Computed values

| Formula | Symmetry | Case | Theory | Atomic volume [Å3/atom] | measured |
|---|---|---|---|---|---|
| NiGe2 | Cmce | +1% biaxial strain in the (001) plane | r²SCAN | 15.0 | - |
| Cu3Sn | Pmmn | +1.6% biaxial strain in the (001) plane | GGA-PBE | 14.8 | unstrained Cu3Sn (Pmmn): volume 14.05 Å³/atom (diffraction) |
| TaHf2Y | Pmm2 | -0.8% isotropic strain within the (001) plane | PET-OMat-S (machine-learned potential) | 22.9 | - |
| Pb2ReTaSi2 | C2/m | - | SevenNet-l3i5 (machine-learned potential) | 18.2 | - |